How well do first-principles methods describe AgC6O2N2H5S (P21/c)?

Volume: calculated: r²SCAN+rVV10 10.17 Å³/atom; r²SCAN+D4 10.34 Å³/atom | lab: 10.81 Å³/atom (293 K, diffraction)